Simulation summary

When Zr2InC MAX phase (space group P63/mmc) (-1.5% biaxial strain in the (0001) plane) is calculated with vdW-DF-cx, the electronic DOS in a window of about ±0.2 eV centered on the Fermi energy is 0.290 states/eV per atom.

We ran GGA-PBEsol on C5Si7 (space group P3m1) (at 6 GPa) (remark: doubtful: the k-mesh, or the interpolation on it, may be too coarse) and found that its lattice parameter a is 3.073 Å, its lattice constant c is 16.56 Å, its ρ is 3.145 g/cm^3, its average nearest-neighbor distance ⟨dNN⟩ is 1.834 Å, its shortest bond length from Si to its first coordination sphere is 1.868 Å and its longest Si bond length in the first coordination shell is 1.897 Å.

When AlB3N4 (space group Pmm2) is calculated with HSE06@PBE, the computed VBM–CBM gap is 4.10 eV.

When Cs (caesium) (space group Im-3m) (+1.5% biaxial strain in the (111) plane) is calculated with GGA-PBEsol, the V/N is 110.0 Å³ per atom. As measured, unstrained Cs (Im-3m) has a volume of 111.66 Å³/atom (78 K, diffraction).

When BaTi2SnO6 (space group P4/mmm) is calculated with GGA-PBEsol, the V/N is 12.3 Å³ per atom.

We ran r²SCAN on FePb2TaSe6 (space group Fm-3m) and found that its magnetic moment per atom is 0.49 Bohr magnetons per atom.

When CoZn5O6 (space group P3m1) (+2% biaxial strain in the (0001) plane) is calculated with SevenNet-l3i5 (machine-learned potential), the E_strain is 5.580 meV/atom and the ⟨σ∥⟩ (tension positive) is 3.536 GPa.

We ran GGA-PBEsol on InAl4Sb5 (space group Cm) and found that its hole conductivity effective mass (directional harmonic mean) is 0.151 m0.

When HfZrSe3Te3 (space group Pm) is calculated with PBE+D3(BJ), the electronic DOS in a window of about ±0.2 eV centered on the Fermi energy is 0.226 states/eV per atom.

We ran GGA-PBEsol on 24R-carborundum (-0.5% biaxial strain in the (0001) plane) and found that its out-of-plane strain normal to (0001) is 0.107 %.

We ran PBE+D3 on GaAl3N2As2 (space group R3m) and found that its V/N is 16.1 Å³ per atom.

We ran r²SCAN on Au3CuSn4 (space group P2/m) (-1.6% biaxial strain in the (010) plane) and found that its V/N is 21.6 Å³ per atom.

When Mo2SSe3 (space group P3m1) is calculated with PBE0@PBE, the computed smallest direct gap is 2.390 eV.

We ran PBE+rVV10L on KMgScN2 (space group P-4m2) (+2.4% uniaxial strain along [001]) (remark: without LO-TO splitting) and found that its highest Γ-point phonon frequency is 491 cm^-1.

When InB2P3 (space group P3m1) is calculated with PET-MAD-S 1.6 (machine-learned potential), the elastic modulus C11 is 212.2 GPa, the elastic modulus C12 is 64.74 GPa, the elastic modulus C13 is 11.21 GPa, the elastic modulus C33 is 51.64 GPa and the elastic modulus C44 is -19.50 GPa.

We ran MACE-MPA-0 (machine-learned potential) on AgCuAl (space group Imm2) (at 1.5 GPa) (remark: doubtful) and found that its V/N is 14.5 Å³ per atom.

When TaNbSb2 (space group Imm2) is calculated with GGA-PBE, the heat of formation is 0.01 eV atom⁻¹.

We ran HSE on a 2D form of In2Te3 (indium sesquitelluride) (on the lattice of Sb2Te3) and found that its electron affinity is 3.75 eV.

When hcp Ru (space group P63/mmc) (-2.4% biaxial strain in the (10-10) plane, other dimensions held) is calculated with GFN1-xTB (tight binding), the lowest q = 0 optical phonon frequency ν_opt (minus sign if imaginary) is 177.7 cm^-1.

When HfWSiGe (space group Pmmm) is calculated with r²SCAN, the heat of formation is -0.03 eV atom⁻¹.

When K2TiO3 (potassium metatitanate) (space group Immm) is calculated with GGA-PBEsol, the Hill-averaged shear modulus GH is 50.74 GPa, the E_VRH is 123.3 GPa, the polycrystalline Poisson's ratio ν (Hill average) is 0.215, the longitudinal wave speed cL in a polycrystal is 6.225 km s⁻¹ and the transverse sound velocity vt of the polycrystalline aggregate is 3.751 km s⁻¹.

When a sheet of MoW3S2Se6 (+1.5% biaxial strain in its plane) is calculated with GFN1-xTB (tight binding), the computed smallest direct gap is 1.666 eV.

When CdMnTe2 (space group R3m) is calculated with GGA-PBE (remark: not the ground state), the V/N is 34.0 Å³ per atom.

When K4NiPdAs4 (space group C2/m) is calculated with HSE (remark: doubtful: the step to a band edge, which was taken from another method's bands, may not hold here), the computed VBM–CBM gap is 1.32 eV.

When ZrSiC2 (space group P63mc) is calculated with GGA-PBEsol, the hole conductivity effective mass (directional harmonic mean) is 0.202 m0.

When InGa3Sb2P6 (space group P-4m2) is calculated with GGA-PBEsol, the V/N is 23.9 Å³ per atom.

We ran PBE+D3(BJ) on Re2WTiTe8 (space group Pm) (at 1 GPa) and found that its electronic DOS in a window of about ±0.4 eV centered on the Fermi energy is 0.444 states/eV per atom.

We ran MACE-MPA-0 (machine-learned potential) on HfZrS3O (space group Immm) (Imm2 order with 57% unlike pairs) and found that its heat of formation is -1.81 eV atom⁻¹.

We ran GGA-PBE on Zn2SeTe (space group R3m) and found that its ρ is 5.284 g/cm^3, its average nearest-neighbor distance ⟨dNN⟩ is 2.533 Å, its lattice parameter a is 4.218 Å, its lattice constant c is 20.64 Å and its mean Zn-site bond distance (CN = 4) is 2.584 Å.

We ran optB88-vdW on NiPt (space group Pm-3m) (at 1.5 GPa) and found that its V/N is 13.3 Å³ per atom.

When ZrHfSiGe (space group Pmm2) is calculated with LDA, the electronic DOS in a window of about ±0.2 eV centered on the Fermi energy is 0.385 states/eV per atom.

We ran r²SCAN on InAl2GaO6 (space group R3) (remark: doubtful) and found that its hole conductivity effective mass (directional harmonic mean) is 1.718 m0.